Calculations on TlSiS3 (P-31m) (+1.5% biaxial strain in the (0001) plane) with LDA (remark: doubtful: the gap is so narrow that the bands may be crossed or inverted) yield a calculated direct band gap of 0.861 eV.
With MACE-MPA-0 (machine-learned potential), we obtain for orthorhombic cadmium titanium oxide (CdTiO3) (Cmc21) a ΔHf of -2.30 eV/atom. In the lab, CdTiO3 (phase not stated) shows a formation enthalpy of -1231 kJ/mol (298 K).
With LDA+SOC, we obtain for tetragonal intermetallic Co2Pt2NiAl (P4mm) an average DOS within approximately ±0.2 eV of the Fermi level of 1.062 states/eV per atom, a largest on-site spin moment of 1.753 μB and a maximum on-site orbital magnetic moment (absolute value) of 0.071 μB.
Calculations on MgSe (R3m) (+0.8% uniaxial strain along [1-100]) with r²SCAN (remark: without LO-TO splitting) yield a maximum zone-center phonon frequency (no LO-TO splitting) of 316 1/cm.
Calculations on tetragonal intermetallic Ti3RhPt2 (P4/mmm) with PBEsol (remark: doubtful) yield a Drude plasma frequency for light polarized along c of 5.936 eV.
With HSE06, we obtain for orthorhombic ordered HfIn0.5Ga0.5 (Amm2) (remark: doubtful: it includes the strain energy of another functional's geometry) a ΔHf of -0.32 eV/atom.
With SevenNet-0 (machine-learned potential), we obtain for CaB2Se4 (Cccm) (remark: without LO-TO splitting) a maximum zone-center phonon frequency (no LO-TO splitting) of 600 1/cm.
With HSE06, we obtain for orthorhombic titanium oxide (TiO2) (Pna21) ([010] axis strained uniaxially by -2%) a calculated direct band gap of 4.943 eV. As measured, unstrained TiO2 (anatase, I41/amd) has a smallest direct gap of 3.98 eV (experiment quoted from earlier work).
With r²SCAN, we obtain for rhombohedral ordered Hg0.5Zn0.5Se (R3m) (remark: without LO-TO splitting) a maximum zone-center phonon frequency (no LO-TO splitting) of 223 1/cm.
Calculations on TaNbPd2 (P4/mmm) with r²SCAN (remark: doubtful) yield a mean magnitude of the group velocity on the Fermi surface of 4.854 10⁵ m/s.
With HSE06, we obtain for rhombohedral ordered Cd0.6Zn0.4S0.8Se0.2 (R3m) a lowest Γ-point phonon frequency excluding acoustic modes (imaginary reported as negative) of 29.41 1/cm.
With HSE03, we obtain for tetragonal scandium zirconium gallium carbide (Sc2ZrGaC) (P4/mmm) a calculated VBM–CBM gap of 0.00 eV.
With r²SCAN, we obtain for monoclinic ordered YScSe1.5S0.5 (Pm) ((001) plane strained biaxially by -2%) an average DOS within approximately ±0.2 eV of the Fermi level of 0.249 states/eV per atom, a ΔE vs. the undeformed cell of 8.095 meV atom⁻¹ and an average in-plane stress (tensile positive) of -3.021 GPa.
With LC-ωPBE, we obtain for rhombohedral CaMnSi2O6 (R-3) ([11-20] axis strained uniaxially by -3%) a net magnetization of 0.50 Bohr magnetons per atom.
With RPA@r²SCAN, we obtain for Li5Pd (P-62m) a ΔHf of -0.16 eV/atom.
Calculations on orthorhombic intermetallic LaIrCu (Imma) with MS-B86bl yield an average DOS within approximately ±0.2 eV of the Fermi level of 0.456 states/eV per atom.
Calculations on Sn2Ge2Te3Se5 (P1) with HSE06 (remark: doubtful: it includes the strain energy of another functional's geometry) yield an alloy formation enthalpy from the P-42c parent compounds SnGeSe4 and SnGeTe4 of 5.530 meV atom⁻¹.
With r²SCAN, we obtain for tetragonal zirconium arsenide (Zr2As) (I4/mmm) (uniaxial [001] strain of +2%, laterally clamped) a calculated VBM–CBM gap of 0.00 eV.
With SevenNet-0 (machine-learned potential), we obtain for BaSrLaTaO6 (Cm) a volume of 16.1 Å3/atom.
Calculations on tetragonal intermetallic Ta5V (P4/mmm) with PET-OMat-S (machine-learned potential) yield a volume of 17.5 Å3/atom.
Calculations on tetragonal ordered Ba0.5Sr0.5GaGe (P4mm) with SevenNet-0 (machine-learned potential) yield an elastic stiffness coefficient c11 of 28.97 GPa, an elastic stiffness coefficient c12 of 25.99 GPa, an elastic stiffness coefficient c13 of 17.59 GPa, an elastic stiffness coefficient c33 of 35.65 GPa and an elastic stiffness coefficient c44 of -3.06 GPa.
With PBEsol+DMFT, we obtain for orthorhombic vanadium boride (V3B4) (Immm) a largest local d moment surviving at long times in the paramagnet of 0.117 μB, a largest instantaneous d-shell magnetic moment of 1.762 μB and a quasi-particle mass in units of the bare band mass of 1.181.
With PBEsol, we obtain for tetragonal K2MgGeS4 (I-42m) a volume of 23.2 Å3/atom.
With HISS, we obtain for InTi2AlSb4 (R3m) a net magnetization of 0.30 Bohr magnetons per atom.
With r²SCAN+rVV10, we obtain for Pt2GeO6 (C2/m) (remark: without LO-TO splitting) a maximum zone-center phonon frequency (no LO-TO splitting) of 635 1/cm.
With PBEsol, we obtain for MgGeS2 (R-3m) a volume of 18.6 Å3/atom.
Calculations on cubic Au (Fm-3m) with vdW-DF3-opt2 yield an average DOS within approximately ±0.2 eV of the Fermi level of 0.285 states/eV per atom and a mean magnitude of the group velocity on the Fermi surface of 13.46 10⁵ m/s.
Calculations on Sr3Ti2SnO9 (P-3m1) (-1.2% uniaxial strain along [11-20]) with PBEsol yield a ΔE vs. the undeformed cell of 1.445 meV atom⁻¹ and a σ (uniaxial, tension positive) of -3.144 GPa.
Calculations on tetragonal titanium zirconium silicide (TiZr2Si2) (P4/mbm) with r²SCAN+rVV10 yield a ΔHf of -0.91 eV/atom.
With vdW-DF-C09, we obtain for orthorhombic ordered Cd0.4Zn0.6Se0.8Te0.2 (Imm2) (remark: doubtful) a directional harmonic mean hole mass ⟨1/mh*⟩⁻¹ of 0.204 m_0.
With PBEsol, we obtain for orthorhombic BeHg2TeSe2 (Cmc21) an ω_max(Γ) of the simulation cell of 500.1 1/cm, an alloy formation enthalpy from the Cmc21 parent compounds BeHg2Te3 and BeHg2Se3 of 14.48 meV atom⁻¹ and a directional harmonic mean hole mass ⟨1/mh*⟩⁻¹ of 0.121 m_0.
Calculations on tetragonal intermetallic MgLaZn2Ga (I-4m2) with WC yield a ΔHf of -0.38 eV/atom.